Task: estimate the PBE+D3(BJ) result for a nanosheet of BiSbTe₃ [P2₁/m] (1 layer thick).
Answer: formation energy -0.09 eV/atom

Q: What does PBEsol give for Na₂Zn₃Te₄ [P4̄3m]?
A: The formation energy is -0.40 eV/atom.

Task: estimate the LDA result for V₂Mo₈Ge₃Si₃ [C2] (remark: doubtful: it includes the strain energy of another functional's geometry).
Answer: formation energy -0.37 eV/atom

Task: estimate the RPBE result for Zn₂SeTe [P3m1].
Answer: formation energy -0.53 eV/atom

Task: estimate the PBE result for Y₂ScInN₄ [I4̄m2].
Answer: formation energy -1.18 eV/atom

Q: What does PBE+D3(BJ) give for a sheet of HfSnS4 [C2/m] (1 layer)?
A: The formation energy is -0.99 eV/atom.

Q: What does PBE give for ScInAl₂O₆ [R3]?
A: The formation energy is -2.70 eV/atom.

Q: What does SevenNet-0 (machine-learned potential) give for V₃Cr₃Si₂ [R32]?
A: The formation energy is -0.51 eV/atom.

Q: What does PBEsol give for BaAg₂S₂ [P3̄m1] (remark: doubtful: it includes the strain energy of another functional's geometry)?
A: The formation energy is -0.87 eV/atom.

Q: What does PW91 give for Li₃Ag₃Sn₂ [Pmmm] (remark: doubtful: it includes the strain energy of another functional's geometry)?
A: The formation energy is -0.24 eV/atom.

Q: What does PBE give for PdCuGe₄ [R3̄m]?
A: The formation energy is -0.05 eV/atom.

Task: estimate the SevenNet-0 (machine-learned potential) result for HfZrTiSiO₈ [P2].
Answer: formation energy -3.07 eV/atom

When PtGe (Pnma) is measured, the formation enthalpy is -90.79 kJ/mol (direct synthesis calorimetry).
Task: estimate the MACE-MPA-0 (machine-learned potential) result for orthorhombic PtGe.
Answer: formation energy -0.49 eV/atom

Q: What does PBEsol give for AuTl₂ [I4/mcm]?
A: The formation energy is -0.02 eV/atom.

Q: What does MACE-MPA-0 (machine-learned potential) give for ZrSnTe4 [C2/m] (remark: doubtful: it includes the strain energy of another functional's geometry)?
A: The formation energy is -0.49 eV/atom.

Q: What does LDA give for Li₄SSe [R3̄m] (remark: doubtful: it includes the strain energy of another functional's geometry)?
A: The formation energy is -1.37 eV/atom.

Task: estimate the r2SCAN+D3(BJ) result for TaSnS₂Se₂ [Pm].
Answer: formation energy -0.76 eV/atom

Task: estimate the PBEsol result for SnGe₄SeTe₄ [R3m].
Answer: formation energy -0.17 eV/atom

Task: estimate the PBE result for Co₃PdGe₄ [C2/m].
Answer: formation energy -0.21 eV/atom

Task: estimate the r2SCAN result for CdHgSTe [R3m].
Answer: formation energy -0.38 eV/atom

Q: What does PBE give for Ta₃NbAs₄O₂₀ [Pm]?
A: The formation energy is -2.02 eV/atom.

Task: estimate the PBEsol result for In8PN3As4 [R3m].
Answer: formation energy 0.07 eV/atom

In the lab, RhGe (Pnma) shows a formation enthalpy of -113.8 kJ/mol, or -0.5897 eV/atom (direct synthesis calorimetry).
Q: What does LDA give for RhGe [P6₃mc] (remark: doubtful: it includes the strain energy of another functional's geometry)?
A: The formation energy is 0.13 eV/atom.

Q: What does MACE-MPA-0 (machine-learned potential) give for TaMoC2 [P-6m2]?
A: The formation energy is -0.20 eV/atom.